Calculated properties

double perovskite Ca2AlNbO6 / revPBE+D3 / calculated minimum direct energy gap 3.69 eV
B2 CsBr / SCAN / atomic volume 39.8 Å3/atom
spinel CuV2S4 / HSEsol / cell length a 9.803 Å; vs observed: a = 9.824 Å (spinel)
B1 ZrN / DFT (LDA) / formation energy -2.14 eV per atom; vs observed: formation enthalpy = -368.2 kJ/mol, or -1.908 eV/atom (cubic, 298 K)
full-Heusler Co2TiSi / BLYP / atomic volume 12.3 Å3/atom
Cs2Cd3Te4 [Ibam] / PBE0 / calculated minimum direct energy gap 3.06 eV; vs observed: band gap = 2.45 eV (single crystal, direct, undoped)
zircon-type DyVO4 / DFT-PBEsol / compression modulus 143 GPa; vs observed: bulk modulus = 118 GPa (powder, high-pressure X-ray diffraction in boron nitride)
Cr3Ir [Pm-3n] / MS2 / atomic volume 12.7 Å3/atom; vs observed: volume = 12.85 Å³/atom (diffraction)